Computed values

SrWF6 in P312 was studied in PET-MAD-S 1.6 (machine-learned potential), where its formation energy equals -3.11 eV atom⁻¹.
Within AM05, Ba₂SrNSb in #123 is found to have a Hill shear modulus of 29.75 GPa, a Hill-averaged Young's modulus of 72.07 GPa, a C11 of 79.16 GPa, a C12 of 21.09 GPa, a C13 of 21.36 GPa and a C33 of 88.82 GPa.
hafnium titanium nitride (Hf₂TiN₂) in #166 was studied in r2SCAN, where its lattice parameter a equals 3.149 Å, its c lattice constant equals 22.67 Å, its density equals 11.08 g cm⁻³, its mean nearest-neighbour distance equals 2.199 Å, its shortest Ti–neighbor distance in the first coordination shell equals 2.177 Å and its distance from titanium to the furthest atom in its first coordination sphere equals 2.177 Å.
Within HSE12s, Cu2HfP2 in P-3m1 (at 8 GPa) is found to have a N(E) within ~0.2 eV of EF of 0.077 states/eV per atom.
Within HSE06, D019 WCo3 in P63/mmc (-1% biaxial strain in the (0001) plane) (remark: doubtful) is found to have a frequency of the lowest Γ-point optical mode (negative values denote imaginary frequencies) of -191.4 1/cm.
When unstrained TiCr2 (P63/mmc) is measured, the volume is 14.05 Å³/atom (diffraction). TiCr2 in Fd-3m (+0.5% uniaxial strain along [111]) was studied in r2SCAN, where its V/N equals 13.3 Å3/atom.
Within HSE06, half-Heusler NbIrSn (remark: doubtful) is found to have a hole effective mass (harmonic mean over directions) of 0.665 m0.
Within HSE06, barium germanate (BaGeO₃) in #148 is found to have a theoretical lowest direct bandgap of 5.382 eV.
Within LDA, lithium lutetium sulfide (LiLuS₂) in #141 is found to have a V/N of 18.2 Å3/atom.
Within optB88-vdW, alpha-diplatinum silicide (shear strain of +5.4% between the [110] and [001] directions) (remark: without LO-TO splitting) is found to have a highest optical phonon frequency at Γ of 336 1/cm.
Within PET-OMAD-S (machine-learned potential), Al₂GaB₂P₅ in #8 (remark: without LO-TO splitting) is found to have a highest optical phonon frequency at Γ of 685 1/cm.
Within AM05, cesium hydrosulfide (CsHS) in #11 is found to have a V/N of 31.7 Å3/atom.